DFT results

rhombohedral GeSe (R3m) / r²SCAN+rVV10 / mass density 5.49 g/cm3 / E_compound − E_competing phases 53 meV/atom / energy of cohesion 3.57 eV/atom [experiment: GeSe (Pnma): cohesive energy 642 kJ/mol, or 3.33 eV per atom (heats of formation); GeSe (orthorhombic, Pnma): density 5.52 g/cm³]
RbMgF3 (R-3) / r²SCANh / computed energy band gap 8.29 eV
monoclinic Ra3(O2)F4 (C2/m) / r²SCAN+rVV10 / volume per atom 20.0 Å3/atom
trigonal Cs7Sm2Zn7 (P-3m1) / r²SCAN / mass density 2.93 g/cm3 / E_compound − E_competing phases 140 meV/atom / N(EF) 0.94 per eV per atom
Fe7As (C2/m) / r²SCAN / max. atomic moment 2.80 μB / magnetic polarization J 2.23 T / absolute value of the spin polarization at EF 17 % / lowest energy among non-FM spin configurations, referenced to FM 72 meV per magnetic atom
orthorhombic Cs3Ta2Te6 (C222) / r²SCAN / volume per atom 43.9 Å3/atom
tetragonal Cs2Te (P42/mnm) / r²SCAN / magnetic moment per atom 0.00 Bohr magnetons per atom
cubic Pd3VTe4 (P-43m) / GGA-PBE / magnetic moment per atom 0.11 Bohr magnetons per atom
m-ZrO2 / r²SCAN / volume per atom 11.8 Å3/atom [experiment: volume 11.74 Å³/atom (diffraction)]
tetragonal Sm2MgSi2 (P4/mbm) / GGA-PBE / shear modulus μ 53 GPa / modulus of elasticity in tension 128 GPa
monoclinic CuHgInI6 (C2) / r²SCAN+rVV10 / E_form -0.39 eV/atom
orthorhombic MoFeB (Pnma) / r²SCAN / max. atomic moment 2.15 μB / magnetic polarization J 0.00 T / absolute value of the spin polarization at EF 0.0 % / lowest energy among non-FM spin configurations, referenced to FM -56.2 meV per magnetic atom
orthorhombic LuCrO3, double counting: following, kelvin: 600 / PBEsol+DMFT at 600 K, paramagnetic / DMFT band gap in the paramagnetic phase 2.7 eV / largest screened local moment along one axis from paramagnetic DMFT 2.9 μB / largest equal-time local moment ⟨m_z²⟩^(1/2) from dynamical mean-field theory (DMFT) 3.04 μB
rhombohedral Mg6Co7 (R-3m) / GGA-PBE / max. atomic moment 1.47 μB / magnetic polarization J 0.00 T / absolute value of the spin polarization at EF 0.0 % / lowest energy among non-FM spin configurations, referenced to FM -2 meV per magnetic atom
tetragonal LiFeSiO4 (I-4) / r²SCAN+U / mass density 3.02 g/cm3
orthorhombic KPF6 (Immm) / r²SCAN / E_form -3.01 eV/atom [experiment: KPF6 (phase not stated): formation enthalpy -2337 kJ/mol]